First-principles data

At the PET-OMat-S (machine-learned potential) level, Li3UO4 (I4/mmm, #139) (ε_[100] = +2%, uniaxial) (remark: without LO-TO splitting) shows a highest-frequency Γ mode without LO–TO splitting of 598 cm-1. According to PBE0, Li2BaCaP2 (P-3m1) (remark: without LO-TO splitting) has a highest-frequency Γ mode without LO–TO splitting of 414 cm-1. At the LDA level, ordered In0.5Al0.5P (I-42d, #122) ((001) plane strained biaxially by -1.5%) (remark: without LO-TO splitting) shows a highest-frequency Γ mode without LO–TO splitting of 457 cm-1. At the HSE06+D3 level, 2H beta-GaSe ((10-10) biaxial strain, ε_∥ = +2%, ε_⊥ = 0) (remark: without LO-TO splitting) shows a highest-frequency Γ mode without LO–TO splitting of 307 cm-1. Experimentally, unstrained GaSe (hexagonal layered (beta), P63/mmc) has a highest zone-centre phonon of 306.4 cm⁻¹ (single crystal, Raman scattering).